Crystal & Space group & Functional & Result & experimental value \\
\hline
VSeTe & P3m1, trigonal & hybrid DFT (HSE06) & near-Fermi-level density of states (DOS, window half-width ≈ 0.2 eV) 0.374 states/eV per atom; degree of spin polarisation around E$_F$ 54.01 %; maximum local spin moment 1.763 μB & - \\
CaCu$_2$SiSe$_4$ & I$\bar{4}$2m, tetragonal & hybrid DFT (HSE06) & lowest ω$_{opt}$(Γ) (< 0 if imaginary) 42.77 cm^-1 & - \\
Y6ZnAg & I4/mmm & hybrid DFT (HSE06) & aggregate compressional wave velocity V$_P$ 3.853 km/s; aggregate shear-wave velocity V$_S$ 2.128 km/s; Debye temperature (elastic) 229.6 K & - \\
ZnTe (zinc telluride) & P6$_3$mc, hexagonal & DFT (r2SCAN) & lowest ω$_{opt}$(Γ) (< 0 if imaginary) 26.97 cm^-1; relative permittivity ε$_r$ (electronic contribution, averaged over directions) 7.782; orientationally averaged refractive index in the long-wavelength limit 2.790 & ZnTe (F-43m): electronic permittivity = 7.28; ZnTe (cubic, point group -43m, F-43m): refractive index = 2.93 (single crystal, at 690 nm) \\